Computed values

lithium niobite (NbLiO2) / DFT-r2SCAN / hole Fröhlich mass 0.75 mₑ / m_e* (Fröhlich model) 2.8 mₑ
tellurite (TeO2) / DFT-HSE06 / optical permittivity ε_opt 4.57 / index of refraction (n) 2.14 / birefringence Δn 0.287 / normal-incidence reflectance below the band gap 0.132 / electronic dipole polarizability 5.93 Å³ per formula unit [experiment: refractive index = 2.18 (tellurite, orthorhombic, at 671 nm), size of the birefringence = 0.35 (tellurite, single crystal, at 671 nm); TeO2 (alpha, tetragonal paratellurite, P41212): electronic permittivity = 5.38 (single crystal, along c, 300 K, FT-IR reflectance)]
SnAg2Te2Se in Cmc21 / r2SCAN+rVV10 / Sn–Se nearest-neighbor distance 2.63 Å / Ag–Se nearest-neighbor distance 2.66 Å / Sn–Te nearest-neighbor distance 2.72 Å
OsGd3O7 in Amm2 / r2SCAN and HSE06 / highest polar longitudinal optical phonon frequency 842 cm⁻¹
ordered CdTe0.8Se0.2 in P3m1, electrons as charge carriers / r2SCAN with spin–orbit coupling (remark: The undoped crystal's own electrons and holes change the coefficient by 10 μV/K or more up to 10¹⁸ per cm³ at 900 K, and the second set's often at heavier doping and lower temperature too. Those values hang on the gap, and on giving electrons and holes the same relaxation time. r2SCAN usually makes a gap too narrow. HSE06 gives these bands a gap of 0.89 eV) / absolute Seebeck coefficient S(T = 900 K) at doping level N = 1e+18 cm⁻³ -303 uV/K / absolute Seebeck coefficient S(T = 900 K) at doping level N = 1e+19 cm⁻³ -177 uV/K / absolute Seebeck coefficient S(T = 900 K) at doping level N = 1e+20 cm⁻³ -59 uV/K
BeCd3Se4 in P-43m / r2SCAN+rVV10 (remark: without LO-TO splitting) / highest optical phonon frequency at Γ 425 cm⁻¹
ScRbO2 in P63/mmc, at 600 kelvin / DFT-r2SCAN / a-axis κ_ph within one 100 nm crystallite 4.1 W/m·K / lattice thermal conductivity κ_L of an individual 100 nm crystallite along the b axis 4.1 W/m·K / c-axis lattice thermal conductivity of a single 100 nm grain 2.2 W/m·K
CuBiOS in P4/nmm, electrons as charge carriers / HSE06 with spin–orbit coupling / absolute Seebeck coefficient S(T = 600 K) at doping level N = 1e+18 cm⁻³ -460 uV/K / absolute Seebeck coefficient S(T = 600 K) at doping level N = 1e+19 cm⁻³ -272 uV/K / absolute Seebeck coefficient S(T = 600 K) at doping level N = 1e+20 cm⁻³ -138 uV/K
Lu11Y5O24 in C2 / DFT-r2SCAN / elastic constant C44 81.6 GPa / elastic constant C55 60.4 GPa / elastic constant C66 79.7 GPa / elastic constant C15 -0.2 GPa / elastic constant C25 0.0 GPa / elastic constant C35 0.0 GPa
Be2PN3 in Cmc21 / DFT-r2SCAN (remark: without LO-TO splitting) / highest optical phonon frequency at Γ 1026 cm⁻¹
ordered Hg0.5Cd0.5Te in P-4m2 / r2SCAN+rVV10 and r2SCAN (remark: signs depend on the cell's orientation) / piezoelectric modulus e15 -0.08 C m⁻² / piezoelectric modulus e31 -0.08 C m⁻²
Ga5CuO8 in F-43m / DFT-r2SCAN / mean onsite force constant of the copper atoms 78 N/m / mean onsite force constant of the gallium atoms 273 N/m / mean onsite force constant of the oxygen atoms 221 N/m
ordered Mg0.6Hg0.4Se in I-4m2, hole-type charge carriers / r2SCAN with spin–orbit coupling (remark: The undoped crystal's own electrons and holes change the coefficient by 10 μV/K or more up to 10¹⁸ per cm³ at 900 K, and the second set's often at heavier doping and lower temperature too. Those values hang on the gap, and on giving electrons and holes the same relaxation time. r2SCAN usually makes a gap too narrow. HSE06 gives these bands a gap of 1.35 eV) / largest ratio of power factor to scattering time at room temperature 9.0 ×10¹⁰ W/(m K² s) / largest ratio of power factor to scattering time at 600 K 21 ×10¹⁰ W/(m K² s) / largest ratio of power factor to scattering time at 900 K 31 ×10¹⁰ W/(m K² s)
Al2BeS4 in I-42m, at 600 kelvin / DFT-r2SCAN / frequency at which the normalised accumulated lattice thermal conductivity reaches 50% 79 cm⁻¹ / frequency at which the normalised accumulated lattice thermal conductivity reaches 90% 177 cm⁻¹
CuRb5O2Te in P4/mmm, at 300 kelvin / r2SCAN+rVV10 / third-order anharmonic force in classically sampled thermal configurations as a percent of the harmonic force 27 / percentage contribution of four-phonon processes to the scattering of heat-carrying phonons 18 / coherence contribution to lattice thermal conductivity in percent 11
Ga2ZnSiAs4 in I-42m, hole-type charge carriers / HSE06 with spin–orbit coupling / largest ratio of power factor to scattering time at room temperature 8.1 ×10¹⁰ W/(m K² s) / largest ratio of power factor to scattering time at 600 K 30 ×10¹⁰ W/(m K² s) / largest ratio of power factor to scattering time at 900 K 59 ×10¹⁰ W/(m K² s)
NH4FePO4·H2O in Pc / r2SCAN+U+rVV10 and HSE06 / optical permittivity ε_opt 2.62 / ε_ionic 4.64 / index of refraction (n) 1.62 / birefringence Δn 0.050 / normal-incidence reflectance below the band gap 0.056 / electronic dipole polarizability 9.88 Å³ per formula unit
Rh3Cr in Pm-3m, at 300 kelvin / DFT-r2SCAN / median mean free path of heat-carrying phonons 26 nm / v_median of heat-carrying phonons 2.3 km/s / median lifetime of heat-carrying phonons 14 ps
BiBa5SbO2 in P4/mmm, hole-type charge carriers / HSE06 with spin–orbit coupling / absolute Seebeck coefficient S(T = 300 K) at doping level N = 1e+18 cm⁻³ 318 uV/K / absolute Seebeck coefficient S(T = 300 K) at doping level N = 1e+19 cm⁻³ 155 uV/K / absolute Seebeck coefficient S(T = 300 K) at doping level N = 1e+20 cm⁻³ 68 uV/K / absolute Seebeck coefficient S(T = 300 K) at doping level N = 1e+21 cm⁻³ 26 uV/K
NaTbSe2 in R-3m, at 300 K / r2SCAN+rVV10 / median heat-carrier speed in the least thermally conductive direction 1.1 km/s / median phonon scattering time for heat-carrying modes in the direction of poorest heat conduction 12 ps
AlBiTeCl4 in I-4 / r2SCAN and r2SCAN+rVV10 (remark: signs depend on the cell's orientation) / ionic Pockels tensor component r13^ion 3.76 pm/V / ionic Pockels tensor component r51^ion 2.80 pm/V / ionic Pockels tensor component r41^ion -1.77 pm/V / ionic Pockels tensor component r63^ion 1.12 pm/V
FePbP2O7 in P21/c, at 300 kelvin / r2SCAN+U / third-order anharmonic force in classically sampled thermal configurations as a percent of the harmonic force 13 / percentage contribution of four-phonon processes to the scattering of heat-carrying phonons 13 / coherence contribution to lattice thermal conductivity in percent 33
ZnLaAsO in R-3m / DFT-r2SCAN / specific heat at constant volume at 298 K 0.310 J/(g K)
In3ScY2Te6 in C2/m / HSE06 with spin–orbit coupling / intrinsic S(300 K) along the σ_max axis -33 uV/K / intrinsic S(600 K) along the σ_max axis 92 uV/K / intrinsic S(900 K) along the σ_max axis 110 uV/K / Seebeck coefficient S of the undoped material at room temperature along the axis of second-highest conductivity 50 uV/K / Seebeck coefficient S of the undoped material at 600 K along the axis of second-highest conductivity -41 uV/K / Seebeck coefficient S of the undoped material at 900 K along the axis of second-highest conductivity -39 uV/K